DFT results

tetragonal Sn2TiO4 (P42/mbc, tetragonal), tin-site selenium, 1 out of 8 / HSE06 hybrid DFT / computed largest energy gap near the Fermi level 1.700 eV / computed ε(lowest unoccupied) − ε(highest occupied) 1.700 eV; vs expt.: undoped Sn2TiO4 (P42/mbc): band gap = 1.5 eV (powder, surface photovoltage spectroscopy)
monoclinic Al5As4Sb (Cm, monoclinic), arsenic-site sulfur (site 2 of 2), 1 out of 12 / HSE06 hybrid DFT / computed largest energy gap near the Fermi level 1.313 eV / computed ε(lowest unoccupied) − ε(highest occupied) 0.000 eV
Ga2Te5 (I4/m) / DFT-LDA / computed largest energy gap near the Fermi level 0.920 eV / computed ε(lowest unoccupied) − ε(highest occupied) 0.920 eV; vs expt.: Ga2Te5 (I4/m): smallest direct gap = 1.36 eV (film, optical absorption corrected for scattering)
monoclinic HgZn4S2Te3 (Cm, monoclinic) / DSH / computed largest energy gap near the Fermi level 1.546 eV / computed ε(lowest unoccupied) − ε(highest occupied) 1.546 eV
monoclinic PbSnS2 (P21/c, monoclinic) / HSE06 hybrid DFT / computed largest energy gap near the Fermi level 1.519 eV / computed ε(lowest unoccupied) − ε(highest occupied) 1.519 eV; vs expt.: PbSnS2 (Pnma): optical gap = 1.05 eV
La2CrO6 (C2/c), S substituting for O (site 3 of 3), 1 in 24 / r2SCAN meta-GGA / computed largest energy gap near the Fermi level 1.561 eV / computed ε(lowest unoccupied) − ε(highest occupied) 1.561 eV; vs expt.: undoped La2CrO6 (C2/c): band gap = 2.39 eV (powder, diffuse reflectance absorption edge)
hexagonal CsLaTe2 (P63/mmc, hexagonal), tellurium-site bismuth, 6.25% Bi substitution / HSE06 hybrid DFT / computed largest energy gap near the Fermi level 1.274 eV / computed ε(lowest unoccupied) − ε(highest occupied) 0.000 eV / total magnetic moment per cell 1 μ_B / largest local magnetic moment (spin contribution) 0.342 μ_B
cubic Ba2ZrPdO6 (Fm-3m, cubic), neutral oxygen vacancy, 40-atom host supercell / DFT (PBEsol) / computed largest energy gap near the Fermi level 0.579 eV / computed ε(lowest unoccupied) − ε(highest occupied) 0.579 eV